DFT results

Q: What does r2SCAN meta-GGA give for YPaPt2 in Amm2?
A: The volume is 22.1 Å³/atom.

Q: What does r2SCAN meta-GGA give for CsAgO in I4/mmm?
A: The energy of formation is -0.87 eV/atom.

Task: estimate the r2SCAN meta-GGA result for Ra2LuNbO6 in Fm-3m.
Answer: density 8.92 g/cm³, energy above competing phases -83 meV/atom and cohesive energy 6.41 eV/atom

Q: What does r2SCAN meta-GGA give for Hf3RhIr2Al3 in P-62m?
A: The density is 12.05 g/cm³, the cohesive energy is 6.49 eV/atom and the states at Fermi level is 0.447 per eV per atom.

Task: estimate the r2SCAN+rVV10 result for hexagonal zinc indium sulfide in P63mc.
Answer: energy of formation -0.76 eV/atom

Task: estimate the r2SCAN+rVV10 result for Na3AsSe3 in P213.
Answer: volume 24.4 Å³/atom

Q: What does HSEsol give for Al2Se3 (aluminum selenide) in Cc?
A: The calculated band gap is 2.87 eV.
When Al2Se3 (defect wurtzite, P63mc) is measured, the band gap is 3.1 eV (300 K).

Q: What does r2SCAN meta-GGA give for Rb2Cd(CO3)2 in R-3m?
A: The energy of formation is -1.70 eV/atom.

Q: What does r2SCAN meta-GGA give for Os3Al5 in P4/mmm?
A: The volume is 13.7 Å³/atom.

Task: estimate the r2SCAN+U+rVV10 result for Co(OH)F in Pnma.
Answer: energy of formation -1.62 eV/atom

Task: estimate the HSE06 hybrid DFT result for Hg2O (mercury(I) oxide) in P2/c.
Answer: calculated band gap 0.00 eV

Q: What does r2SCAN meta-GGA give for LiEuYF6 in P312 (remark: the magnetic order is undecided)?
A: The net moment is 0.78 μB/atom.

Q: What does r2SCAN meta-GGA give for MgCuP in F-43m?
A: The density is 4.05 g/cm³, the energy above competing phases is 57 meV/atom and the cohesive energy is 3.45 eV/atom.

Task: estimate the r2SCAN+U result for FeOF (iron oxyfluoride) in Pmn21.
Answer: largest atomic moment 3.86 μB, magnetisation 0.00 T and lead of parallel spins over the best other order -227 meV per magnetic atom
In the lab, FeOF (P42/mnm) shows an ordered moment of 4.8 μB (for Fe, 4.2 K).

Task: estimate the r2SCAN meta-GGA result for GdCo2Ni4Si4 in Amm2.
Answer: volume 12.4 Å³/atom

Q: What does r2SCAN meta-GGA give for Cs12Ag6F19 in P1?
A: The energy of formation is -2.29 eV/atom.

Task: estimate the GGA-PBE result for FeF2 (iron(II) fluoride) in P31m.
Answer: energy of formation -1.84 eV/atom
As measured, FeF2 (P42/mnm) has a formation enthalpy of -706 kJ/mol (298 K).

Task: estimate the r2SCAN meta-GGA result for LaHf4Zn8 in I4/mmm.
Answer: volume 18.2 Å³/atom

Q: What does r2SCAN meta-GGA give for CeThN3 in C2/m?
A: The density is 9.02 g/cm³ and the cohesive energy is 6.41 eV/atom.

Q: What does r2SCAN+U give for CrVO4 (chromium vanadate) in Cmmm?
A: The states at Fermi level is 0.267 per eV per atom.

Q: What does r2SCAN+U give for Co(AsF6)F2 in P-1?
A: The density is 3.72 g/cm³ and the energy above competing phases is 36 meV/atom.

Task: estimate the r2SCAN meta-GGA result for SrNi2Ge2 in I4/mmm.
Answer: volume 17.8 Å³/atom

Q: What does r2SCAN+rVV10 give for pyrite-type manganese disulfide?
A: The calculated least direct gap is 1.20 eV.

Task: estimate the r2SCAN meta-GGA result for Mn5NiRhPd in Immm.
Answer: shear modulus 38 GPa and Young's modulus 105 GPa

Task: estimate the r2SCAN+D4 result for HP2O2F3 in P-1.
Answer: calculated least direct gap 5.77 eV

Q: What does r2SCAN+rVV10 give for BiScO2Cl2 in P4mm?
A: The energy of formation is -2.33 eV/atom.

Task: estimate the r2SCAN meta-GGA result for SiP2ON4 in Pbam.
Answer: net moment 0.00 μB/atom

Q: What does r2SCAN meta-GGA give for Cs2RbI3 in I4/mmm?
A: The volume is 56.4 Å³/atom.

Q: What does r2SCAN+rVV10 give for CuSe2O5 (copper diselenite) in C2/c?
A: The volume is 13.5 Å³/atom.
As measured, it has a volume of 13.97 Å³/atom (292 K, diffraction).

Q: What does r2SCAN+U give for CoO (cobalt(II) oxide) in P63/mmc?
A: The energy above competing phases is 23 meV/atom.

Q: What does r2SCAN+U give for spinel LiCrGeO4 in Imma?
A: The lead of parallel spins with both orders on one structure is -15.6 meV per magnetic atom, the change of the lead of parallel spins for each 1% more volume is 2.04 meV per magnetic atom, the size of the moments with parallel spins over that in the opposed order is 1.01, the excess volume of parallel spins over the opposed order is 0.31 %, the share of the antiparallel order's lead that 1% more volume takes away is 13.1 % and the lead of the antiparallel order, with both orders on one structure is 16 meV per magnetic atom.

Task: estimate the r2SCAN meta-GGA result for K3AgS2 in Ibam.
Answer: density 2.53 g/cm³ and cohesive energy 2.91 eV/atom